According to r²SCAN+rVV10, triclinic Rh2Si2Se (P-1) has an atomic volume of 17 Å³ per atom.
According to r2SCAN meta-GGA, orthorhombic CaRuSb2Te6 (Pmc21) has an atomic volume of 31 Å³ per atom.
At the r²SCAN+rVV10 level, triclinic Ni2InSb3 (P1) shows an atomic volume of 23 Å³ per atom.
At the r²SCAN+U+rVV10 level, triclinic Ni2W3Cl14 (P-1) shows an atomic volume of 25 Å³ per atom.
According to HSE06+D3, monoclinic Cr2Sn2S5 (P2/c) has an atomic volume of 20 Å³ per atom.
At the r2SCAN meta-GGA level, Be4SiO3N2 (Cmc21) shows an atomic volume of 8 Å³ per atom.
According to r2SCAN meta-GGA, hexagonal Ti3Al (P63/mmc) has an atomic volume of 17 Å³ per atom. Experimentally, Ti3Al (P63/mmc) has a volume of 16.72 Å³/atom (300 K, diffraction).
According to r2SCAN meta-GGA, monoclinic NiSbAs (Cc) has an atomic volume of 20 Å³ per atom.